We ran DFT (r2SCAN) on CoRu4Al5 [P4/mmm] and found that its mean-field estimate of the ordering temperature is 115 K, its total magnon bandwidth W_mag is 215 meV and its max. magnon speed is 90 km/s.
When NaLi₂VBr₆ [R3] is calculated with r²SCAN+U+rVV10, the theoretical direct gap E_g^dir is 1.42 eV.
When GaCrS₃ [C2/c] is calculated with DFT (r2SCAN), the mean atoms-in-molecules (AIM) charge on Ga is 1.34 e, the mean atoms-in-molecules (AIM) charge on Cr is 1.43 e and the mean atoms-in-molecules (AIM) charge on S is -0.92 e.
We ran DFT (r2SCAN) on NiRhPtGe [Fmmm] and found that its Ni 3d contribution to N(E_F) in states per eV per Ni atom is 0.75, its Rh 4d contribution to N(E_F) in states per eV per Rh atom is 0.64, its Pt 5d contribution to N(E_F) in states per eV per Pt atom is 0.29, its Ge 4s contribution to N(E_F) in states per eV per Ge atom is 0.048 and its Ge 4p contribution to N(E_F) in states per eV per Ge atom is 0.072.
When Hf3Ti [P63/mmc] is calculated with DFT (r2SCAN), the dip position in the reflection spectrum is 700 nm and the R at the reflectance dip is 54 %.
We ran r²SCAN+rVV10 on BaP₄Te₂ [Pnma] and found that its shear modulus of elasticity is 21.1 GPa, its elastic modulus is 52.9 GPa, its Poisson's coefficient ν is 0.25, its density ρ is 4.49 g/cm3, its incompressibility K is 33.4 GPa and its universal anisotropy is 1.2.
When Zr₅CuAl₂ [Pbam] is calculated with DFT (r2SCAN), the absorptive part of the interband relative permittivity at 3 eV is 14 and the absorptive part of the interband relative permittivity at 5 eV is 7.0.
When La8AuIn2 [C2/m] is calculated with DFT (r2SCAN), the Fermi-level DOS including spin-orbit effects is 0.82 per eV per atom.
We ran hybrid DFT (HSE06) on Sr₂MnGaSe₅ [Cmc2₁] and found that its theoretical E_g (one spin channel) is 2.12 eV.
We ran DFT (r2SCAN) on KRhHF₆ [P1] and found that its effective mass of holes at 17° to the a-axis is 31 m0.
When Na₄WO₅ [P-1] is calculated with hybrid DFT (HSE06), the theoretical bandgap is 5.0 eV.
We ran DFT (r2SCAN) on PdAgZn₆ [P-6m2] and found that its ρλ figure of merit along the worst transport axis is 9.31 ×10⁻¹⁶ Ω m².
We ran DFT (r2SCAN) on Co₄SnSe₈ [F-43m] and found that its electron effective mass m* is 0.30 m0.
We ran hybrid DFT (HSE06) on KAgVBr₆ [C2] and found that its theoretical direct gap E_g^dir is 1.25 eV.
We ran DFT (r2SCAN) on Sr₃Ag₃Au₂ [Cmcm] and found that its n(Ag 4d) per atom summed over filled states is 9.9, its barycentre of the filled part of the Ag 4d band referenced to the Fermi energy is -4.96 eV, its n(Au 5d) per atom summed over filled states is 9.9 and its barycentre of the filled part of the Au 5d band referenced to the Fermi energy is -4.56 eV.
When CaLaPt₂ [Amm2] is calculated with DFT (r2SCAN), the modulus of the lanthanum nuclear quadrupole coupling e²Qq/h is 8.46 MHz and the frequency of the uppermost La NQR line is 1.75 MHz.
When FeTa₂Se₆ [C2/m] is calculated with r²SCAN+rVV10, the Fe 3d contribution to N(E_F) in states per eV per Fe atom is 0.43, the Ta 5d contribution to N(E_F) in states per eV per Ta atom is 0.22 and the Se 4p contribution to N(E_F) in states per eV per Se atom is 0.093.
We ran r²SCAN+U on MgMn₅Ti(PO₄)₆ [P1] and found that its EFG V_zz (Mg) is 2.25 ×10²¹ V/m², its EFG asymmetry (Mg) is 0.72, its modulus of the magnesium nuclear quadrupole coupling e²Qq/h is 10.8 MHz, its frequency of the uppermost Mg NQR line is 3.00 MHz, its EFG V_zz (Ti) is 1.73 ×10²¹ V/m² and its EFG asymmetry (Ti) is 0.42.
We ran DFT (r2SCAN) on YV₂Co₂ [I4/mmm] (remark: metallic, and in good metals electrons carry most of the heat) and found that its ratio of bulk to shear moduli (K/G) is 2.53, its P-wave velocity V_P is 5.82 km/s, its shear wave velocity is 2.96 km/s, its Debye-averaged speed of sound is 3.31 km/s, its Debye temperature θ_D is 397 K and its minimum lattice thermal conductivity is 1.1 W/(m·K).
Experimentally, C9H6CrO3 (P21/m) has a formation enthalpy of -441.4 kJ/mol, or -0.2408 eV/atom. We ran r²SCAN+rVV10 on C9H6CrO3 [P21/m] and found that its formation enthalpy is -0.3 eV/atom.
When La₂RhAgZn [P2₁/m] is calculated with DFT (r2SCAN), the reflectance at a wavelength of 450 nm is 50 %, the reflectance at a wavelength of 550 nm is 51 %, the reflectance at a wavelength of 633 nm is 54 % and the reflectance at a wavelength of 650 nm is 55 %.
We ran DFT (r2SCAN) on Sr2HfZrAs4 [P2/m] and found that its volume is 25 Å3/atom.
When La₂ThPaN₄ [P2/m] is calculated with DFT (r2SCAN), the nearest-neighbour Pa–N distance is 2.35 Å, the nearest-neighbour Th–N distance is 2.51 Å and the nearest-neighbour La–N distance is 2.67 Å.
When YPt₇P₂ [I4/mmm] is calculated with DFT (r2SCAN), the EFG V_zz (Y) is 0.25 ×10²¹ V/m², the EFG asymmetry (Y) is 0.00, the EFG V_zz (P) is 1.00 ×10²¹ V/m² and the EFG asymmetry (P) is 0.00.